Computed values

Nb$_2$AuZn$_3$ (R$\bar{3}$m, rhombohedral); r²SCAN; volume 15.5 Å³/atom
NaWSbO$_6$ (R3, rhombohedral); r²SCAN; volume 12.2 Å³/atom
YSBr (Pmmn, orthorhombic); r²SCAN; volume 30.9 Å³/atom
Sr2Rh2Ir3B4 (F222); r²SCAN; volume 14.4 Å³/atom
K2NiF4-type Rb2MgF4 (I4/mmm); r²SCAN; volume 16.2 Å³/atom
PdGeSe (P2$_1$/c, monoclinic); r2SCAN+rVV10; volume 19.1 Å³/atom
ScFeC$_2$ (P4/nmm, tetragonal); PBEsol; volume 9.9 Å³/atom
NiCrF$_6$ (R$\bar{3}$, rhombohedral); r2SCAN+U; volume 11.7 Å³/atom
AgCd2InS4 (Pmn21); r²SCAN; volume 25.0 Å³/atom
Os$_2$Pt (P$\bar{3}$m1, trigonal); r²SCAN; volume 14.4 Å³/atom
PbBr$_2$ (Pnnm, orthorhombic); r2SCAN+rVV10; volume 36.1 Å³/atom; vs measured: PbBr2 (Pnma): volume = 30.34 Å³/atom (diffraction)
Na$_2$BeB$_2$O$_5$ (C2, monoclinic); r²SCAN; volume 11.3 Å³/atom; vs measured: Na2BeB2O5 (C2/c): volume = 10.51 Å³/atom (293 K, diffraction)
InI$_2$Br (I4/mmm, tetragonal); r2SCAN+rVV10; volume 36.8 Å³/atom
YInS$_2$ (P$\bar{3}$m1, trigonal); optB86b-vdW; volume 25.6 Å³/atom
α-PbO2-type GeO$_2$; r²SCAN; volume 9.1 Å³/atom; vs measured: GeO2 (P42/mnm): volume = 9.26 Å³/atom (diffraction)
NbC$_2$O$_4$ (Cm, monoclinic); r2SCAN+rVV10; volume 14.6 Å³/atom
BCN (P3m1, trigonal); r²SCAN; volume 5.8 Å³/atom
TmAgZn (Pnma, orthorhombic); r²SCAN; volume 19.9 Å³/atom
Ca4Pt3 (P4/mmm); PBEsol; volume 23.3 Å³/atom
NaGeI$_3$ (P1, triclinic); r2SCAN+rVV10; volume 36.0 Å³/atom
KNbS$_2$ (P6$_3$/mmc, hexagonal); HSE06; volume 19.9 Å³/atom; vs measured: volume = 19.65 Å³/atom (diffraction)
K2LaF5 (P4/mmm); r2SCAN+rVV10; volume 18.0 Å³/atom
TeO$_2$ (I2$_1$2$_1$2$_1$, orthorhombic); r²SCAN; volume 16.7 Å³/atom; vs measured: TeO2 (P41212): volume = 14.66 Å³/atom (diffraction)
PaCl$_4$ (I4$_1$/amd, tetragonal); r2SCAN+rVV10; volume 26.3 Å³/atom; vs measured: volume = 26.25 Å³/atom (diffraction)